Computed values

Formula	Space group	Case	experiment	Functional	Remark	Result
tetragonal RbKTe (rubidium potassium telluride)	P4/nmm, #129	-	-	SevenNet-0 (machine-learned potential)	without LO-TO splitting	top zone-centre optical mode 116 cm-1
monoclinic GeInP	Cm, #8	-	-	LDA	-	mean atomic volume 20.0 Å³ per atom
hexagonal PtCuGa intermetallic	P63/mmc, #194	-	-	GGA-PBEsol	-	theoretical Eg 0.00 eV
rhombohedral Ga4HgSb4Te	R3m, #160	-	-	rVV10	doubtful: it includes the strain energy of another functional's geometry	formation energy -0.10 eV/atom
tetragonal As4CdMgSi2	I-4, #82	-2.4% uniaxial strain parallel to [110]	-	r²SCAN	without LO-TO splitting	top zone-centre optical mode 394 cm-1
Y2ZnFe3	R-3m	-	-	r²SCAN	doubtful; without LO-TO splitting	top zone-centre optical mode 197 cm-1
2H-WS2	P63/mmc	-	volume 17.68 Å³/atom (diffraction)	r2SCAN+D3(BJ)	-	mean atomic volume 18.0 Å³ per atom
orthorhombic As2SeTe2	Immm, #71	-	As2SeTe2 (amorphous): optical gap 1.2 eV (absorption gap extrapolated to 0 K)	HISS	-	theoretical Eg 0.00 eV
tetragonal HfZrAg2 intermetallic	P4mm, #99	-	-	PET-OMAD-S (machine-learned potential)	-	mean atomic volume 19.1 Å³ per atom
rhombohedral GePb5Sn2	R3m, #160	-	-	GGA-PBEsol	-	mean atomic volume 37.2 Å³ per atom
AgZrZn2	P4/mmm	-	-	PET-MAD-S 1.6 (machine-learned potential)	-	bulk modulus B0 102 GPa
hexagonal ReRh3 intermetallic	P63/mmc, #194	-	-	HISS+SOC	-	theoretical Eg 0.00 eV